{"formula": "Hg3ZnS4", "sg": "Amm2", "case": "at 2 GPa", "xc": "r²SCAN", "volume [Å³/atom]": 23.5}
{"formula": "Ti3Si4C7", "sg": "R3m", "case": "-2% equibiaxial strain in (10-10)", "xc": "PET-OMat-S (machine-learned potential)", "volume [Å³/atom]": 11.4}
{"formula": "Pb4CdSTe4", "sg": "R-3m", "xc": "r²SCAN+SOC", "remark": "doubtful: the gap is so narrow that the bands may be inverted", "hole mass (harmonic mean over directions) [m_e]": 0.091}
{"formula": "Cu2InGaSe4", "sg": "I-4", "xc": "r²SCAN+D3(BJ)", "static permittivity": 10.8}
{"formula": "K6Au2IBr3", "sg": "C2", "xc": "PET-MAD-S 1.6 (machine-learned potential)", "remark": "without LO-TO splitting", "top optical phonon [cm-1]": 137}
{"formula": "TiCuZnAl", "sg": "F-43m", "xc": "AM05", "density of states within about 0.2 eV of the Fermi level [states/eV per atom]": 0.583, "mean Fermi velocity [10⁵ m/s]": 3.113}
{"formula": "K2CdPbO4", "sg": "P2/m", "xc": "HSE06", "energy of formation [eV/atom]": -1.17}
{"formula": "In5P4Sb", "sg": "I-4m2", "case": "-3% biaxial strain in the (001) plane", "xc": "PET-OMAD-S (machine-learned potential)", "volume [Å³/atom]": 26.3}
{"formula": "YC2 (yttrium dicarbide)", "sg": "P6/mmm", "case": "lattice fixed to that of YB2", "xc": "HSE06", "density of states within about 0.2 eV of the Fermi level [states/eV per atom]": 0.384, "mean Fermi velocity [10⁵ m/s]": 7.409}
{"formula": "Ag2HgGeS4", "sg": "I-42m", "case": "-3% equibiaxial strain in (001)", "xc": "DSH", "calculated band gap [eV]": 1.72}
{"formula": "Rh3Sn", "sg": "P63/mmc", "xc": "HSE06", "density of states within about 0.2 eV of the Fermi level [states/eV per atom]": 0.506}
{"formula": "Be2Sn2P3As", "sg": "C2", "case": "-2.4% equibiaxial strain in (001)", "xc": "PBEsol", "remark": "without LO-TO splitting", "top optical phonon [cm-1]": 628}
{"formula": "NiCuSb2", "sg": "P-3m1", "case": "-1% equibiaxial strain in (11-20)", "xc": "CHGNet 0.3.0 (machine-learned potential)", "lowest optical phonon at the zone centre (negative if imaginary) [cm⁻¹]": 37.29}
{"formula": "alpha-tellurium(IV) oxide", "sg": "P4_12_12", "case": "uniaxial strain ε = +1.2% along [100]", "xc": "PBEsol", "remark": "without LO-TO splitting", "top optical phonon [cm-1]": 723, "lab value": "unstrained TeO2 (alpha-TeO2 tetragonal, P41212): highest zone-centre phonon 784 cm⁻¹ (single crystal, polarized Raman)"}
{"formula": "Rh7Pt", "sg": "Fm-3m", "xc": "r²SCAN", "phonon-limited resistivity at 300 K [μΩ cm]": 6.0}
{"formula": "cubic Mn2FeGa", "xc": "PBEsol+DMFT", "largest lasting moment of a d shell in the paramagnet [μB]": 2.432, "largest instantaneous moment of a d shell [μB]": 2.879}